Experimentally, unstrained CdTe (F-43m) has a volume of 34.01 Å³/atom (diffraction). DFT-PBEsol predicts that sphalerite-type CdTe (+1% (111) biaxial strain) has a mean atomic volume of 34.6 Å^3/atom.
In experiments on GeSe (Pnma), the band gap is 1.13 eV (single crystal, room-temperature absorption). DFT-HSE06 predicts that rock-salt GeSe (space group Fm-3m) has a calculated band gap E$_{g}$ of 0.41 eV.
PET-OMat-S (machine-learned potential) predicts that CaPdAuP$_{2}$ (space group I$\bar{4}$m2, tetragonal) has a lowest optical-branch frequency at the BZ center (negative for an imaginary mode) of 41.88 1/cm.
PET-OMat-S (machine-learned potential) gives NbNi$_{3}$ (space group Pm$\bar{3}$n, cubic) (remark: without LO-TO splitting) a highest optical phonon frequency at Γ of 354 1/cm.
DFT-r2SCAN predicts that TiPdCu$_{2}$ (space group Pmmn, orthorhombic) has a mean atomic volume of 13.4 Å^3/atom.
DFT-PBEsol predicts that Sr$_{2}$SbBr (space group R$\bar{3}$m, rhombohedral) has a stiffness matrix element C13 of 16.84 GPa, a stiffness matrix element C33 of 28.91 GPa, a stiffness matrix element C44 of 16.11 GPa, a Voigt-Reuss-Hill Poisson ratio ν$_{VRH}$ of 0.259, a longitudinal wave speed c$_{L}$ in a polycrystal of 3.151 km s⁻¹ and an isotropic aggregate V$_{S}$ of 1.798 km s⁻¹.
DFT-r2SCAN gives GaAlNP (space group P3m1) (+3% uniaxial strain along [0001]) a lowest optical-branch frequency at the BZ center (negative for an imaginary mode) of 126.9 1/cm.
DFT-PBEsol predicts that ZrMoSi4C6 (space group Pmm2) has a mean atomic volume of 11.6 Å^3/atom.